First-principles data

TASK predicts that Hf2N2Se (Immm) has an orientationally averaged effective hole mass (harmonic average) of 0.540 m_0.

As measured, SnNb2O6 (C2/c) has an optical gap of 2.33 eV (roughly, with about 2.45 eV in most powders from a flux, at an unstated temperature, by diffuse reflectance). HSE gives foordite (tin niobate) a calculated Eg of 2.66 eV.

Experiment gives unstrained SiO2 (P42/mnm) an optical gap of 8.75 eV (single crystal, 290 K, optical absorption threshold). GW (G0W0 from HSE06) gives silica (C2) ((010) biaxial strain, ε = -1.6%) a calculated minimum direct band gap of 9.306 eV.

r²SCAN predicts that BiInTe2 (R-3m) has a ΔHf of -0.29 eV/atom.